TiSe (P63/mmc), -2.4% biaxial strain in the (0001) plane; DFT-PBEsol; ε_⊥ (normal to the (0001) plane) 1.705 %
Cd₂Sc₂InGaO₈ (#12), -3% biaxial strain in the (010) plane, other dimensions held; HSEsol; calculated minimum direct band gap 3.483 eV
γ-GaSe (R3m), +3% biaxial strain in the (0001) plane; GW (G0W0@PBE); calculated bandgap 0.8 eV; vs observed: unstrained GaSe (R3m): band gap 2.0 eV
cuprite-type argentous oxide; DFT-HSE06; calculated bandgap 1.2 eV; vs observed: band gap 1.4 eV
YAu₂Tl (#225), at 1.5 GPa; DFT-r2SCAN; cell parameter a 7.004 Å; density 13.29 g/cm3; mean NN distance 3.033 Å; shortest Tl–neighbor distance in the first coordination shell 3.033 Å; maximum first-shell bond length around thallium 3.033 Å; volumetric change -1.704 %
Pt2Si (I4/mmm); WC; DOS within ~0.2 eV of E_F 0.249 states/eV per atom; Fermi-surface average of v_F 10.49 10⁵ m/s
GaBNSb (#31); PET-MAD-S 1.6 (machine-learned potential); formation energy from the elements 0.0 eV/atom
NbOCl3 (P42/mnm), -1.2% biaxial strain in the (001) plane; rev-vdW-DF2; E_strained − E_unstrained 1.125 meV atom⁻¹; mean in-plane stress (negative in compression) -0.415 GPa
TiWAl₂Ru₂ (#44), on the lattice of TiWAl2Co2; RPBE; DOS within ~0.2 eV of E_F 1.013 states/eV per atom
W₂Se₃S (#8); GW (G0W0@PBE); calculated bandgap 1.2 eV
ScTaGa2 (Pmmm); DFT-PBEsol; volume per atom 17 Å³ per atom
Ca₃Mn₂TiO₈ (#1); DFT-r2SCAN; largest local spin magnetic moment μ_spin 3.720 Bohr magnetons
Sn₃HfO₈ (#65); DFT-PBE; frequency of the lowest Γ-point optical mode (negative values denote imaginary frequencies) 99.11 1/cm
Cu2ZnSiO4 (P-3m1); MACE-MPA-0 (machine-learned potential); B_0 134 GPa
Pb₂SeTe (#99); GFN1-xTB (tight binding) (remark: without LO-TO splitting); highest-frequency Γ mode without LO–TO splitting 150 1/cm
K2Si4O9 (P-1), -2.4% uniaxial strain along [100]; DFT-HSE06; calculated bandgap 6.3 eV
BeCu₂ (#227); DFT-r2SCAN; frequency of the lowest Γ-point optical mode (negative values denote imaginary frequencies) -149.5 1/cm
GeHfCSn (#156); DFT-PBEsol; formation energy from the elements 0.4 eV/atom
InAlAs₂ (#164); LDA+SOC; DOS within ~0.2 eV of E_F 0.388 states/eV per atom; Fermi-surface average of v_F 6.504 10⁵ m/s
Mn₂Co₂N (#65); DFT (LDA) (remark: doubtful: it includes the strain energy of another functional's geometry); formation energy from the elements -0.2 eV/atom
Ni₂InSb (#31); DFT-PBE; maximum first-shell bond length around antimony 2.624 Å
copper(II) oxide (#136); DFT-PBEsol; volume per atom 12 Å³ per atom; vs observed: CuO (C2/c): volume 10.13 Å³/atom (diffraction)
Al2RuFeO6 (R3); PET-OMat-S (machine-learned potential); volume per atom 10 Å³ per atom
InCuGa₂O₄ (#187), -1.6% biaxial strain in the (10-10) plane; MACE-MPA-0+D3(BJ) (machine-learned potential); E_strained − E_unstrained 6.419 meV atom⁻¹; mean in-plane stress (negative in compression) -5.479 GPa